intermetallic LaGd₂In in P4/mmm; DFT (r2SCAN) (remark: not the ground state); volume: 31.4 Å³/atom
PoGa₂S₄ in I4/m, +2.4% biaxial strain in the (001) plane; vdW-DF-cx; volume: 23.9 Å³/atom
Ti₂SiO in R3m; N12; volume: 11.9 Å³/atom
intermetallic CuAl₃ in Pm3̄m; r2SCAN+rVV10; volume: 14.6 Å³/atom
NbWTe4 in Cm; BEEF-vdW; volume: 27.4 Å³/atom
ZnSiO3 in Amm2; MACE-MPA-0+D3(BJ) (machine-learned potential); volume: 13.2 Å³/atom; vs lab value: ZnSiO3 (C2/c): volume 11.05 Å³/atom (diffraction)
ordered SnPtS₃Te₀.₅Se₀.₅ in Cm; PET-OMat-S+D3(BJ) (machine-learned potential) (remark: doubtful: it relaxed to a cell whose proportions differ from the given one's by over 8%); volume: 21.3 Å³/atom
cadmium lanthanum oxide (CdLa₃O) in Pm3̄m, +1% uniaxial strain along [110]; HSE12s; volume: 26.6 Å³/atom
cadmium tantalum oxide (CdTa₂O₆) in C2/m; PET-OMAD-S (machine-learned potential); volume: 13.3 Å³/atom
V2PdCu in P4/mmm; DFT (LDA); volume: 12.6 Å³/atom
Ge₂BiSbSe₅ in Cm, -1% uniaxial strain along [100]; DFT-PBEsol; volume: 25.7 Å³/atom
zinc cadmium tin oxide (ZnCdSn₃O₈) in Cm, +1.5% uniaxial strain along [010]; DFT (r2SCAN); volume: 13.1 Å³/atom
HfSnPtSe6 in R3, at 1.5 GPa; r2SCAN+D3(BJ); volume: 23.7 Å³/atom
potassium lithium arsenide (KLi₂As) in Pmmn; rSCAN; volume: 23.4 Å³/atom
hafnium tantalum niobium nitride (HfTa₂Nb₃N₆) in P6̄m2; DFT-PBEsol; volume: 10.6 Å³/atom
Zn3PI3 in Pm; DFT (LDA); volume: 28.1 Å³/atom
Heusler FeCo2Ge in Fm-3m; TM; volume: 11.4 Å³/atom
WC-type MoC, +1% biaxial strain in the (0001) plane; HSE03; volume: 10.3 Å³/atom
NbPt2 in Immm, +1% uniaxial strain along [010]; hybrid DFT (HSE06); volume: 15.7 Å³/atom; vs lab value: unstrained NbPt2 (Immm): volume 15.60 Å³/atom (diffraction)
intermetallic TaW₅Nb₂ in I4/mmm; SCAN+rVV10; volume: 16.2 Å³/atom
HfNAt in Pmmn; HSE06+D3(BJ); volume: 23.8 Å³/atom
Ba2InAsO6 in Fm-3m; hybrid DFT (HSE06); volume: 13.0 Å³/atom
zinc-blende CdS; DFT (LDA); volume: 24.4 Å³/atom; vs lab value: volume 24.81 Å³/atom (diffraction)
β-BaHfP₂O₈; hybrid DFT (HSE06); volume: 15.2 Å³/atom
CuTlTe2 in I-42d, -1.5% biaxial strain in the (001) plane; r2SCAN+SOC; volume: 30.9 Å³/atom
TaAg2Cu3 in P4mm, at 4 GPa; TM; volume: 13.9 Å³/atom
silver mercury bismuth arsenide (AgHgBi₂As₂) in Pm; hybrid DFT (HSE06); volume: 26.1 Å³/atom
ZnRuGa in Cmcm; MACE-MPA-0 (machine-learned potential); volume: 14.2 Å³/atom
magnesium cadmium tin sulfide (MgCdSnS₃) in P3m1, +1% biaxial strain in the (11-20) plane; DFT-PBEsol; volume: 20.6 Å³/atom
cadmium zirconium oxide (Cd₂Zr₃O₈) in C2/m, -2.4% uniaxial strain along [001]; PET-MAD-S 1.6 (machine-learned potential); volume: 14.0 Å³/atom
yttrium copper arsenide (YCu₂As₂) in P3̄m1; PET-OMat-S (machine-learned potential); volume: 18.8 Å³/atom
ordered Cs₀.₅K₀.₅LiTe in P4mm; DFT (LDA); volume: 30.4 Å³/atom